formula  space group  theory  remark  result  observed
monoclinic ZnSiO3  C2/m  rigid-ion Morse (force field)  doubtful: it relaxed to a cell whose proportions differ from the given one's by over 8%  mean atomic volume 10.8 A^3/atom  ZnSiO3 (C2/c): volume 11.05 Å³/atom (diffraction)
monoclinic Al3SbP2  Cc  MACE-MPA-0+D3(BJ) (machine-learned potential)  -  heat of formation -0.38 eV/atom  -